Simulation summary

Compound	Symmetry	System	experiment	Method	Remark	Result
Cd2Sn2Hg4Te7S	I4/mmm	-	-	GGA-PBEsol	-	calculated energy band gap 0.00 eV
Ta₂NbIr	Fm3̄m, cubic	neutral Ir monovacancy, calculated in a cell of 32 atoms	-	rev-vdW-DF2	-	electronic DOS in a window of about ±0.4 eV centered on the Fermi energy 0.550 states/eV per atom
yttrium hexaboride	Pm3̄m, cubic	neutral B monovacancy, 28-atom simulation cell, Y-rich chemical potentials	-	r²SCAN	doubtful: it includes the strain energy of another functional's geometry	formation energy E_f 2.28 eV
elemental rhodium	-	(111) film, ~11 Å thick, outermost Rh replaced by Co	-	GGA-PBE	-	work function φ 4.74 eV
KInS₂	R3̄m, rhombohedral	-	-	PBE+D3	-	calculated largest energy gap near the Fermi level 1.855 eV; calculated energy gap between occupied and unoccupied states 1.855 eV
ZrMoN₂	P6̄m2, hexagonal	-	-	MACE-MPA-0 (machine-learned potential)	doubtful: it relaxed to a cell whose proportions differ from the given one's by over 8%	VRH shear modulus G 88.76 GPa; Young's modulus (Voigt–Reuss–Hill average) 235.0 GPa; c11 383.0 GPa; c12 214.5 GPa; c13 170.4 GPa; c33 228.2 GPa
Ga2PAs	C2/m	(001) surface, 6.7 Å film	bulk Ga2PAs (alloy, F-43m): band gap 2.0 eV (300 K)	GGA-PBEsol	-	calculated energy band gap 0.56 eV
FeNiB	Ima2	(010) surface, 5.0 Å film	-	GGA-PBEsol	-	net magnetic moment μ 0.83 μB/atom
YInZn₂Si₂N₆	P1, triclinic	-	-	revPBE	-	effective mass of electrons 0.26 m_0
wurtzite zinc telluride	P6₃mc, hexagonal	Br dopant on a Te site, 1-in-18 replacement	-	SevenNet-l3i5 (machine-learned potential)	-	substitution energy -0.28 eV
In3GaSe4	Pm	sheet, 2 layers	-	PBE+D3(BJ)	doubtful	valence band maximum below the vacuum level 5.70 eV
zinc blende aluminum monophosphide(1 1 0) slab	F4̄3m, cubic	3.9 Å slab	-	LDA	-	electron affinity χ 4.01 eV
Au₃PS₃	R3c, rhombohedral	neutral S on the P site, calculated in a cell of 28 atoms	-	GGA-PBE	doubtful	net spin magnetisation per cell 0.332 μB; maximum local spin moment 0.119 μB
rutile ruthenia(1 0 0) slab	-	6.7 Å slab	-	GGA-PBE	-	electronic DOS in a window of about ±0.2 eV centered on the Fermi energy 0.736 states/eV per atom
NiGaS₂Cl₂	-	sheet	-	GGA-PBEsol	-	calculated energy band gap 0.00 eV
Si₂CGe(1 0 0) slab	Pmn2₁, orthorhombic	8.6 Å slab	-	PET-OMat-S (machine-learned potential)	-	surface formation energy 1.03 J/m²
Ge₇Si₅	P1, triclinic	neutral Ge monovacancy (next to 2 Ge and 2 Si), 36-atom simulation cell, Ge-rich chemical potentials	-	LAK	doubtful: it includes the strain energy of another functional's geometry	formation energy E_f 3.77 eV
K2Sn2AsSb	P3m1	(11-20) surface, 8.7 Å film	-	GGA-PBE	-	nearest-neighbor distance averaged over all atoms 2.959 angstrom; film thickness t from the outermost nuclear positions 8.050 angstrom; closest atom–atom distance 2.667 angstrom
Ta₂NbC₃(0 0 1) slab	Immm, orthorhombic	19.0 Å slab	-	RPBE	-	work function φ 3.74 eV
Zr₃Ag₃In₂	Pmm2, orthorhombic	Zn dopant on an In site (site 2 of 2), 1-in-8 replacement	-	GGA-PBE	doubtful: it includes the strain energy of another functional's geometry	substitution energy 0.31 eV
Ba2PdO3	Immm	P substituting for O (next to 1 Pd), 1 in 15	-	GGA-PBEsol	doubtful	substitution energy 4.71 eV
HfZrS4	P2/m	sheet, 1 layer	-	PET-OMAD-S+D3(BJ) (machine-learned potential)	-	E_f -1.55 eV atom⁻¹
carborundum	C2, monoclinic	-	-	LDA	-	electronic DOS in a window of about ±0.4 eV centered on the Fermi energy 0.192 states/eV per atom
In₆AlGaN₈	Cm, monoclinic	-	-	SevenNet-0 (machine-learned potential)	-	E_f -0.16 eV atom⁻¹